DFT results

## Mg3CdZn2Se6 (P3m1)
HSE06@PBE results
calculated lowest direct band-gap energy E_dir: 2.197 eV

## CdMgSSe (P3m1)
r2SCAN meta-GGA results
calculated lowest direct band-gap energy E_dir: 1.694 eV

## diamond (C), +2% biaxial strain parallel to (001)
DFT (PBEsol) results
calculated lowest direct band-gap energy E_dir: 5.032 eV
expt.: unstrained C (diamond, Fd-3m): smallest direct gap 7.3 eV (298 K)

## BaSrHf2O6 (P4/mmm), +3% (001) biaxial strain, out-of-plane dimension fixed
DFT (PBEsol) results
calculated lowest direct band-gap energy E_dir: 3.671 eV

## rutile TiO2, -1% biaxial strain parallel to (001)
GW (G₀W₀@PBE) results
calculated lowest direct band-gap energy E_dir: 3.247 eV
expt.: unstrained TiO2 (rutile, P42/mnm): smallest direct gap 3.2 eV

## HfZrTi2O8 (Pmmm)
HSEsol results
calculated lowest direct band-gap energy E_dir: 3.351 eV

## Ba2HfPbO6 (P4/mmm)
HSEsol results
calculated lowest direct band-gap energy E_dir: 1.695 eV

## LiSbSe2 (R-3m)
HSE06@PBE results
calculated lowest direct band-gap energy E_dir: 0.969 eV

## Zn2SnGeO6 (R3)
DFT (PBE) results
calculated lowest direct band-gap energy E_dir: 1.369 eV

## HfSe2, sheet
GLLB-SC results
calculated lowest direct band-gap energy E_dir: 2.219 eV

## Bi2Te2S (R3m)
HSE06@PBE results
calculated lowest direct band-gap energy E_dir: 0.970 eV
expt.: Bi2Te2S (R-3m): band gap 0.22 eV (polycrystal, from the Seebeck coefficient against temperature)

## ilmenite-type LiTaO3
HSE06@PBE results
calculated lowest direct band-gap energy E_dir: 6.272 eV
expt.: LiTaO3 (R3c): smallest direct gap 4.9 eV (298 K)

## BiSb (R3m)
HSE06 hybrid DFT results
remark: doubtful: the gap is so narrow that the bands may be crossed or inverted
calculated lowest direct band-gap energy E_dir: 0.506 eV

## MgCdZn2Te4 (Cm), +2.25% (001) biaxial strain, out-of-plane dimension fixed
PBE0@PBE results
calculated lowest direct band-gap energy E_dir: 2.363 eV

## AlAsO4 (P3121)
HSE06@PBE results
calculated lowest direct band-gap energy E_dir: 5.964 eV

## Ga6P5As (P3m1)
r2SCAN+D3(BJ) results
calculated lowest direct band-gap energy E_dir: 1.330 eV